First-principles data

wurtzite GaAs (P63mc) | PBE+D3(BJ) | V/N: 22.9 Å3/atom; vs experiment: GaAs (F-43m): volume = 22.59 Å³/atom (diffraction)
SnGe2SiO8 (C2/m) | PBE (remark: doubtful: it includes the strain energy of another functional's geometry) | heat of formation: -1.79 eV per atom